Simulation summary

Within DFT-r2SCAN, intermetallic ZrRh₂Cu [P4/mmm] is found to have a density of states within about 0.4 eV of the Fermi level of 0.784 states/eV per atom.
Ni substituting for Pt in Mg5Rh2Pt [Pbam] (1 in 4) was studied in optPBE-vdW, where its density of states within about 0.4 eV of the Fermi level equals 0.418 states/eV per atom.
intermetallic Ti₈TaW₂₇ [P3m1] was studied in DFT-HSE06, where its density of states within about 0.4 eV of the Fermi level equals 0.595 states/eV per atom.
Within DFT-PBEsol, the (100) surface of niobium ruthenium silicide Nb₂RuSi₂ [P4/mbm] (12.1 Å film) is found to have a surface energy of 2.9 J/m2.
Within r2SCAN+D3(BJ)-ATM, the (100) surface of palladium tin arsenide Pd₈SnAs₂ [P1̄] (8.9 Å film) is found to have a surface energy of 1.4 J/m2.
Within DFT-HSE06, the iridium palladium telluride IrPd₂Te₆ [P3̄1m] is found to have a density of states within about 0.2 eV of the Fermi level of 0.271 states/eV per atom.
Within DFT-r2SCAN, the (110) surface of beta-AlPt (6.5 Å film) is found to have a surface energy of 1.1 J/m2.
Within HSE06+D3, MgCdI4 [P2/m] is found to have a lattice constant a of 7.314 Å, a lattice constant b of 4.213 Å, a lattice constant c of 7.511 Å, a density of 4.890 g/cm³, a mean distance to the nearest neighbour of 2.938 Å and a β of the conventional cell of 109.0 °.
A (10-10) film of La3CoAl3Si2 (about 12 Å thick (on the ordered crystal's own axes), with Lu for the outermost La) was studied in DFT-r2SCAN, where its calculated band gap equals 0.0 eV.
Within DFT-PBEsol, a neutral Pt-on-Al antisite defect (site 1 of 5) in intermetallic Pt₃Cu₂Al₁₀ [C2/m] (45-atom cell, from the pure elements) is found to have a defect formation energy of 1.0 eV.
The (110) surface of intermetallic ZnAl₃ [P4/mmm] (8.0 Å film) was studied in DFT-PBEsol, where its density of states within about 0.2 eV of the Fermi level equals 0.446 states/eV per atom.
The (001) surface of scheelite-type MoBaO₄ (6.3 Å film) was studied in HISS, where its calculated band gap equals 6.4 eV. Measurements on MoBaO4 (I41/a) find an optical gap of 4.43 eV (at an unstated temperature, by optical absorption, on a single crystal).
Within DFT-PBEsol, an Au-for-Ta substitution in hexagonal TaB₂ (1 in 24) is found to have a substitution energy of 5.3 eV.
Within DFT-r2SCAN, BiSr₂SbO₂S₃ [Cm] is found to have a hole mass (harmonic mean over directions) of 0.555 m_e and an energy of mixing from Sr2Sb2O2S3 and Sr2Bi2O2S3 in the C2/m structure of -0.072 meV/atom.
The (100) surface of intermetallic AuSnBi₂ [Pmmn] (7.8 Å film) was studied in DFT-PBEsol (remark: doubtful), where its density of states within about 0.2 eV of the Fermi level equals 0.578 states/eV per atom.
Within DFT-PBEsol, a film with its surfaces parallel to the (010) planes of copper antimonide Cu₅Sb (about 8 Å thick, with As for the outermost Sb) (remark: doubtful) is found to have a density of states within about 0.2 eV of the Fermi level of 0.271 states/eV per atom.
intermetallic SrPt₃Ga₄ [P4/mmm] was studied in rVV10, where its density of states within about 0.4 eV of the Fermi level equals 0.438 states/eV per atom.
A neutral Li vacancy in rubidium sodium lithium telluride Rb₂NaLiTe₂ [P4̄m2] (24-atom cell) was studied in DFT (LDA), where its net spin moment of the cell equals 0.953 μB and its largest spin moment on one atom equals 0.180 μB.
Within r2SCAN-L, a Hf-for-Zr substitution in zirconium palladium silicide ZrPdSi [Pnma] (1 in 8) is found to have a substitution energy of 0.2 eV.
Within DFT-PBEsol, a Co-for-Pt substitution in C15 Pt₂Pu (1 in 16) (remark: doubtful) is found to have a density of states within about 0.4 eV of the Fermi level of 2.227 states/eV per atom, a spin polarisation near the Fermi level of 79.97 %, a net spin moment of the cell of 40.28 μB and a largest spin moment on one atom of 4.990 μB.
Within rev-vdW-DF2, neutral interstitial Li in CuPt-ordered In₀.₅Ga₀.₅Sb (28-atom cell, from the pure elements) (remark: doubtful: it includes the strain energy of another functional's geometry) is found to have a defect formation energy of -0.1 eV.
Within DFT-r2SCAN, a film with its surfaces parallel to the (110) planes of intermetallic Ti₃RhPt₂ (about 8 Å thick ({110} on the underlying tetragonal axes), with Pd for the outermost Pt) (remark: doubtful) is found to have a net moment of 0.4 μB/atom.
Zr2TaSe6 [R-3] was studied in HSE06+D3(BJ), where its density of states within about 0.4 eV of the Fermi level equals 0.327 states/eV per atom.
Within DFT-PBEsol, a neutral Cu-on-Mn antisite defect in stannite InMn₂CuSe₄ (32-atom cell, from the pure elements) is found to have a defect formation energy of 0.4 eV.
Within BEEF-vdW, a Bi-for-W substitution in zinc tungsten oxide ZnWO₄ [P2/c] (1 in 8) (remark: doubtful: it includes the strain energy of another functional's geometry) is found to have a substitution energy of 7.5 eV.
MoWSSe₃ [Pmc2₁] was studied in HSE06+D3, where its volume equals 20 Å³/atom.
The (100) surface of HfBa₂S₂Se₂ [I4/mmm] (9.8 Å film) was studied in DFT-HSE06, where its electron affinity equals 2.9 eV.
The (101̄0) surface of lanthanum copper silicide La₂Cu₃Si [P6₃/mmc] (9.5 Å film) was studied in r2SCAN+rVV10, where its calculated band gap equals 0.0 eV.
A Pt-for-Pd substitution in scandium palladium phosphide ScPdP [P31m] (1 in 9) was studied in DFT-PBEsol (remark: doubtful: the average over energy may be far from the value at the Fermi level itself, and can even change the other way), where its density of states within about 0.4 eV of the Fermi level equals 0.287 states/eV per atom.
Within DFT-PBEsol, intermetallic Au₂Ag₇Ga₂ [C2/m] is found to have a density of states within about 0.4 eV of the Fermi level of 0.269 states/eV per atom.
Within TM, AlGaBAs₃ [Pm] (remark: doubtful: it includes the strain energy of another functional's geometry) is found to have an energy of formation of -0.1 eV/atom.
The (110) surface of titanium telluride Ti₅Te₄ [I4/m] (14.3 Å film) was studied in DFT-PBEsol, where its work function equals 3.8 eV.